## Hf2Mn3Fe [R-3m], -1% uniaxial strain along [0001]
PBEsol results
volume: 13.5 Å³/atom

## Pb3SnSeTe3 [P4/mmm], +3% biaxial strain in the (001) plane
LDA results
volume: 32.8 Å³/atom

## chalcopyrite CdGeP2, -3% (110) biaxial strain
HSE06 results
calculated band-gap energy: 1.62 eV
measured: unstrained CdGeP2 (I-42d): band gap = 1.8 eV

## GaMgNiRu [F-43m, No. 216]
rVV10 results
bulk modulus B: 141 GPa

## Al3Fe2Ru [P4/mmm, No. 123]
r²SCAN results
remark: doubtful: it relaxed to a cell whose proportions differ from the given one's by over 8%
ΔHf: -0.37 eV/atom

## AgAlTe2 [P-4m2, No. 115]
LAK results
average electron effective mass: 0.14 m_0

## BrCl5Cs2Po [I4mm, No. 107], +3% (100) biaxial strain
LDA results
ΔE vs. the undeformed cell: 5.504 meV/atom
average in-plane stress (tensile positive): 0.921 GPa

## BaNi2P4 [I4/mmm]
BEEF-vdW results
ΔHf: -0.65 eV/atom

## CO3Sr [R3m, No. 160]
MACE-MPA-0 (machine-learned potential) results
remark: without LO-TO splitting
highest-frequency Γ mode without LO–TO splitting: 1387 cm^-1
measured: CO3Sr (Pnma): highest zone-centre phonon = 1546 cm⁻¹ (298 K, Raman spectroscopy)

## SnPb5Te6 [P-31m]
r²SCAN results
D_calc: 7.583 g/cm^3
average nearest-neighbor distance ⟨dNN⟩: 3.258 angstrom
lattice constant a: 7.832 angstrom
cell length c: 7.916 angstrom
average distance from Pb to its 6 nearest neighbors: 3.283 angstrom
average distance from Sn to its 6 nearest neighbors: 3.239 angstrom

## chalcostibite CuS2Sb [Pnma, No. 62], ε_[100] = +2.4%, uniaxial
r²SCAN results
ΔE vs. the undeformed cell: 3.676 meV/atom
uniaxial stress σ (positive in tension): 2.313 GPa

## CaCu2GeS2Te2 [Fmm2, No. 42]
r²SCAN results
volume: 24.2 Å³/atom

## Mo2P3 [P-6m2, No. 187]
LDA results
density of states within about 0.2 eV of the Fermi energy: 0.218 states/eV per atom

## ordered Sc0.6Al0.4N [R-3m, No. 166]
PET-OMAD-S (machine-learned potential) results
average κL at 300 K: 19.24 W/(m K)
κ_lat ⊥ c at 300 K: 20.86 W/(m K)
lattice contribution to the c-axis thermal conductivity at 300 K: 16.01 W/(m K)
directionally averaged lattice thermal conductivity at 300 K without isotope scattering: 19.25 W/(m K)

## COTa2 [P4/mmm, No. 123]
PBEsol results
density of states within about 0.4 eV of the Fermi energy: 0.469 states/eV per atom
largest normal-mode wavenumber at the simulation cell's Brillouin-zone center: 581.7 cm^-1

## In2MgSSeTe2 [P1, No. 1]
AM05 results
remark: doubtful
directionally averaged hole effective mass (harmonic mean): 0.276 m_0